Calculated properties

| formula | space group | case | functional | remark | formation energy from the elements [eV per atom] | measured |
|---|---|---|---|---|---|---|
| La2PtAlPb2 | Imm2 | - | PET-OMAD-S (machine-learned potential) | - | -0.55 | - |
| Ca2NCl | P-3m1 | - | DFT-PBE | - | -1.51 | - |
| ZrSn3S8 | R-3m | - | PET-OMat-S+D3(BJ) (machine-learned potential) | - | -0.77 | - |
| NaLaSn2O6 | I-42m | - | SevenNet-l3i5 (machine-learned potential) | - | -2.09 | - |
| WSe3 | P-42_1m, tetragonal | - | PBE+D3(BJ) | - | 0.29 | - |
| PtNbSe2Te2 | P3m1 | - | DFT-PBEsol | doubtful: it includes the strain energy of another functional's geometry | -0.33 | - |
| WMoS4 | Pm, monoclinic | - | PBE+D3(BJ) | - | -0.99 | - |
| TiHf3Se2Te6 | P3m1, trigonal | - | vdW-DF2 | doubtful: it includes the strain energy of another functional's geometry | -0.66 | - |
| AlB7As8 | Pmm2, orthorhombic | - | PET-MAD-S 1.6+D3(BJ) (machine-learned potential) | - | 0.31 | - |
| CsNaPb2Br6 | P4/mmm, tetragonal | - | PBE+D3 | doubtful: it includes the strain energy of another functional's geometry | -1.36 | - |
| Sn3Si5 | P3m1, trigonal | - | LAK | - | 0.28 | - |
| W3MoGeSi7 | Pmm2, orthorhombic | - | DFT (LDA) | doubtful: it includes the strain energy of another functional's geometry | -0.40 | - |
| hexagonal Ta2N | P-31m, trigonal | - | DFT-PBEsol | - | -1.07 | formation enthalpy = -270.7 kJ/mol (298.15 K, combustion bomb calorimetry) |
| FeSi | P63/mmc | started as NiAs type | SevenNet-l3i5 (machine-learned potential) | - | -0.41 | FeSi (P213): formation enthalpy = -19 kcal/mol (298 K) |
| MgCuGaAl3O8 | R3m | - | MACE-MPA-0 (machine-learned potential) | - | -2.56 | - |
| TiSiC2 | P6_3mc, hexagonal | - | DFT (LDA) | - | -0.09 | - |
| Hg4TeSSe2 | Pm | - | DFT-PBEsol | - | -0.15 | - |
| CoNi2Cu | P-6m2 | - | PET-OMat-S (machine-learned potential) | - | 0.02 | - |
| Zr2TaCo2Si3 | Cmc2_1, orthorhombic | - | DFT-r2SCAN | doubtful: it includes the strain energy of another functional's geometry | -0.77 | - |
| ZrTa2C3 | C2/m, monoclinic | - | DFT-r2SCAN | - | -0.88 | - |
| TaNbC2 | C2/m, monoclinic | - | DFT (LDA) | doubtful: it includes the strain energy of another functional's geometry | -0.66 | - |
| BaSeO4 | F-43m, cubic | - | DFT-PBEsol | - | -1.55 | BaSeO4 (Pnma): formation enthalpy = -1144 kJ/mol (298.15 K, calorimetry of Selivanova et al.) |
| TiSiO4 | C2 | - | revPBE | doubtful: it includes the strain energy of another functional's geometry | -2.74 | - |
| SnPtSe4 | C2/m | - | DFT-PBE | doubtful: it includes the strain energy of another functional's geometry | -0.35 | - |